DFT results

Calculations on Hf2TiVO8 (space group Imm2) with DFT-LDA (remark: doubtful: it includes the strain energy of another functional's geometry) yield a formation energy of -3.41 eV atom⁻¹.
With r2SCAN meta-GGA, we obtain for a Cd-for-Zn substitution (CdZn) in Al₃Ga₄ZnCa₂ (space group P-4m2) (1 in every 4 substituted) a lattice parameter a of 4.274 Å, a unit-cell parameter c of 10.94 Å, a ⟨dNN⟩ (dopant site, 4-fold coordination) of 2.697 Å and an atomic volume change ΔΩ/Ω0 of 1.102 %.
Calculations on an Al-for-Sn substitution (AlSn) in ZrSnCl₆ (space group R-3) (1 in every 4 substituted) with DFT-LDA yield a computed width of the largest electronic gap close to EF of 2.546 eV and a computed energy gap between occupied and unoccupied states of 0.000 eV.
With optB88-vdW, we obtain for Zn₅AuPd₄ (space group P4/mmm) a density of states within about 0.2 eV of the Fermi energy of 0.267 states/eV per atom.
Calculations on a C-for-O substitution (CO) (site 1 of 3) in Ruddlesden-Popper Fe₂Sr₃O₇ (1 in every 28 substituted) with r2SCAN meta-GGA (remark: doubtful) yield a spin polarization around the Fermi energy of 11.20 %.
Calculations on Ir₃Cr(0001) (space group P6₃/mmc) (6.4 Å thick film) with PBEsol+DMFT yield a largest long-lived d-shell local moment in the paramagnetic state of 1.417 μB, a maximum instantaneous local moment of a d shell of 2.633 μB and an effective mass enhancement of 1.444.
Calculations on a neutral Ta vacancy defect (VTa) in TiTa₃Mg₄N₈ (space group R-3m) (32-atom cell, chemical potentials of the pure elements) with PET-MAD-S 1.6 (machine-learned potential) yield a defect formation energy of 4.12 eV.
With r2SCAN meta-GGA, we obtain for Ga₂ZnMgSr (space group I-4m2) a lattice parameter a of 4.408 Å and a unit-cell parameter c of 11.26 Å.
With r2SCAN+D3(BJ), we obtain for a sheet of Cu2HfSe3 (space group P21/m) (1 layer) an electron affinity of 4.33 eV.
Calculations on Al₆NiCu₄Co (space group P2/m) with r2SCAN meta-GGA yield a formation energy of -0.37 eV atom⁻¹.
Calculations on V substituting for Nb in NbAs2 (space group C2/m) (1 in 16) with r2SCAN+rVV10+SOC (remark: doubtful: it includes the strain energy of another functional's geometry) yield a substitution energy E_sub of 0.72 eV.
With MS-B86bl, we obtain for Ag₄BaSb₂(100) (space group P4₂/mnm) (12.7 Å thick film) a density of states within about 0.2 eV of the Fermi energy of 0.278 states/eV per atom.
Calculations on Zn₃Se₂Te(100) (space group I-4m2) (4.1 Å thick film) with GGA-PBEsol yield an ionization potential of 5.40 eV.
Calculations on Zn₂SrP₂(11-20) (space group P-3m1) (4.0 Å thick film) with HSE06 hybrid DFT yield a computed smallest direct gap of 2.190 eV. Experiment gives bulk Zn2SrP2 (P-3m1) a smallest direct gap of 1.89 eV (powder, diffuse reflectance).
Calculations on 1T-hafnium ditelluride with OFR2 yield a density of states within about 0.4 eV of the Fermi energy of 0.226 states/eV per atom.
Calculations on Pb substituting for In (site 1 of 2) in Y9In3O2 (space group P-3m1) (1 in 6) with r2SCAN+SOC yield a density of states within about 0.4 eV of the Fermi energy of 0.810 states/eV per atom.
Calculations on Pb5S4Se (space group I4/m) with HSE12 yield a computed energy gap of 1.02 eV.
With PET-MAD-S 1.6 (machine-learned potential), we obtain for InCuPd₄ (space group C2/m) a frequency of the lowest Γ-point optical mode (negative values denote imaginary frequencies) of 90.75 cm-1.
Calculations on neutral antisite Au on the Pt sublattice (AuPt) (next to 1 Au and 11 Pt) in AuPt₈ (space group I4/mmm) (cell size N_atoms = 27) with GGA-PBEsol yield a density of states within about 0.4 eV of the Fermi energy of 1.417 states/eV per atom.
Calculations on a neutral Sn vacancy defect (VSn) (next to 6 Te) in Sn₂Pb₄S₃Te₃ (space group P3m1) (48-atom cell, chemical potentials of the pure elements) with GGA-PBEsol (remark: doubtful) yield a defect formation energy of 1.08 eV.
With MACE-MPA-0 (machine-learned potential), we obtain for AlCo₄Ti₅(110) (space group P4/mmm) (8.1 Å thick film) a surface energy γ of 1.79 J/m2.
Calculations on a 2D sheet of Mo₂SeTe₃ (space group Cm) (layer count 3) with v2-sregTM yield an electron effective mass of 0.69 m_0.
Calculations on a neutral Nb vacancy defect (VNb) in WNb₂S₅Se (space group Cm) (cell size N_atoms = 36) with r2SCAN+D3(BJ) yield a mean radial displacement of the defect's first coordination shell (positive outward) of 0.013 Å and a largest displacement magnitude among host-lattice atoms of 0.216 Å.
Calculations on Bi₆In₁₂Ag(10-11) (space group R-3) (16.2 Å thick film) with GGA-PBEsol yield a density of states within about 0.2 eV of the Fermi energy of 0.460 states/eV per atom.
Calculations on a Pb-for-Tl substitution (PbTl) in CoTlF₆ (space group R-3) (1 in every 4 substituted) with r2SCAN meta-GGA yield a total spin moment per cell of 15 μB.
Calculations on Al₃FeLa₃Si₂(10-10) (space group P-62m) (6.1 Å thick film) with HISS yield a density of states within about 0.2 eV of the Fermi energy of 0.247 states/eV per atom, a spin polarization around the Fermi energy of -0.76 % and a maximum atom-resolved spin moment of 2.841 μB.
With DFT-LDA, we obtain for an Ag-for-Au substitution (AgAu) (6-fold site) in In₂CuAu₇Sb₂ (space group Fmmm) (1 in every 14 substituted) a density of states within about 0.4 eV of the Fermi energy of 0.381 states/eV per atom.
Calculations on CuPd(10-10) (space group R-3m) (9.3 Å thick film) with HISS yield a computed energy gap of 0.00 eV. As measured, bulk CuPd (Pm-3m) has a band gap of 0 eV (metallic, no gap).
With rev-vdW-DF2, we obtain for a neutral Se vacancy defect (VSe) (next to 2 Sn and 1 Ti) in PtSn₂TiSe₈ (space group P2/m) (cell size N_atoms = 24) a density of states within about 0.4 eV of the Fermi energy of 0.243 states/eV per atom.
Calculations on an Ir-for-Si substitution (IrSi) in orthorhombic silicon disulfide (1 in every 16 substituted) with DFT-LDA yield a total spin moment per cell of 1 μB and a maximum atom-resolved spin moment of 0.400 μB.
With MACE-MPA-0 (machine-learned potential), we obtain for the (10-11) surface of Sc6BiO12 (space group R-3) (11.9 Å film) a surface energy γ of 0.99 J/m2.
Calculations on Pd₃Ti₅(110) (space group P4/mmm) (6.1 Å thick film) with vdW-DF2 yield a work function Φ of 3.73 eV.